Calculated properties

HSE06 hybrid DFT run on KRbNaInF6 (F-43m) finished: calculated E_g^dir = 7.678 eV
HSE06 hybrid DFT run on ZnSiN2 (R-3m), -0.5% [11-20] uniaxial strain finished: calculated E_g^dir = 4.333 eV
DD-RSH-CAM run on ordered Ga0.5Al0.5N (Pmc21), (001) plane strained biaxially by -1% finished: calculated E_g^dir = 5.072 eV
HSE06 hybrid DFT run on Cu2HgSiS2Se2 (Fmm2) finished: calculated E_g^dir = 1.375 eV
WC run on Be4Si3CN8 (C2), -1.2% [001] uniaxial strain finished: calculated E_g^dir = 3.502 eV
DD-RSH-CAM run on rhombohedral BiAlO3 (R3c), +2.25% shear strain between [1-100] and [11-20] finished: calculated E_g^dir = 4.585 eV
HSE06 hybrid DFT run on CaSb2ZrO6 (R3) finished: calculated E_g^dir = 4.554 eV
RS-DDH run on CdSiO3 (Ibam), in the unit cell of ZnSiO3 finished: calculated E_g^dir = 5.673 eV; vs observed: unstrained CdSiO3 (P21/c): band gap = 5.1 eV (powder, 10 K, synchrotron UV-VUV luminescence excitation edge)
B1WC run on MoCs2O2S2 (C2/c), (001) plane strained biaxially by -1.2% finished: calculated E_g^dir = 3.439 eV
GW (G0W0 from PBE) run on RuSr2H6 (Fm-3m) finished: calculated E_g^dir = 3.630 eV
QSGW run on HgZnSi2O6 (R3) finished: calculated E_g^dir = 4.745 eV
MS-B86bl run on AgF (P63/mmc), +1.2% biaxial strain in the (0001) plane (remark: doubtful: the gap is so narrow that the bands may be crossed or inverted) finished: calculated E_g^dir = 0.444 eV; vs observed: unstrained AgF (Fm-3m): smallest direct gap = 4.63 eV (single crystal, direct transition at zone centre)
WC run on MgBiO3 (R-3) finished: calculated E_g^dir = 1.077 eV
optB88-vdW run on ordered GeS0.5Se0.5 (I41/amd) finished: calculated E_g^dir = 0.148 eV; vs observed: GeS0.5Se0.5 (alloy, Pnma): smallest direct gap = 1.38 eV (polarised absorption and photoreflectance)
HSE06 hybrid DFT run on Sb2ScAlO6 (R3m), sheared by +0.75% between the [1-100] and [0001] axes finished: calculated E_g^dir = 4.466 eV
r2SCAN meta-GGA run on AgCs2Br (R3m), in the unit cell of Cs2AgCl finished: calculated E_g^dir = 2.130 eV
DD-r2SCANH run on GeSi5N8 (F-43m), at 6 GPa finished: calculated E_g^dir = 5.608 eV
HSE06 hybrid DFT run on TlSbTeO6 (P312) finished: calculated E_g^dir = 3.525 eV
HSE06+D3(BJ) run on ordered Ga0.875Al0.125Te (P3m1), in the unit cell of Ga7AlSe8 finished: calculated E_g^dir = 2.698 eV
HSE06 hybrid DFT run on AlAuBa2O4 (P4/mmm) finished: calculated E_g^dir = 3.176 eV, median of the energy distribution of optical transitions = 9.050 eV
AM05 run on KRbAg2O4 (Amm2), at 5 GPa finished: calculated E_g^dir = 1.093 eV
DFT-LDA run on Al2InScN4 (P2/m) finished: calculated E_g^dir = 1.782 eV
PBE0 run on GaBNAs (P-6m2) finished: calculated E_g^dir = 1.244 eV
HSE06 hybrid DFT run on NaCsS (R-3m) finished: calculated E_g^dir = 2.933 eV
HSE06 hybrid DFT run on VLiTe2 (P63/mmc), in the unit cell of LiNbTe2 finished: calculated E_g^dir = 0.421 eV
TASK run on Fr2NaScBr2Cl4 (I4/mmm), on the lattice of Fr2AgScBr2Cl4 finished: calculated E_g^dir = 4.667 eV
HSE06 hybrid DFT run on rhombohedral BN, +2% biaxial strain in (0001), no Poisson relaxation finished: calculated E_g^dir = 5.944 eV; vs observed: BN (hexagonal (h-BN), P63/mmc): smallest direct gap = 6.4 eV (film, 300 K, photocurrent spectroscopy)
DD-PBE0 run on Al3GaBP5 (R3m), (0001) plane strained biaxially by +1% finished: calculated E_g^dir = 1.526 eV
vdW-DF run on V2Ba3O8 (R-3m), -0.75% [1-100] uniaxial strain finished: calculated E_g^dir = 4.001 eV; vs observed: unstrained V2Ba3O8 (rhombohedral, R-3m): optical gap = 4.0 eV (fundamental absorption boundary, optical absorption)
HSE06 hybrid DFT run on Mg3ZnSe4 (R-3m), at 5 GPa finished: calculated E_g^dir = 2.319 eV
HSE06 hybrid DFT run on CdZn3Se3Te (R3m) finished: calculated E_g^dir = 1.445 eV
HSE06 hybrid DFT run on NaO (P-6m2) finished: calculated E_g^dir = 3.835 eV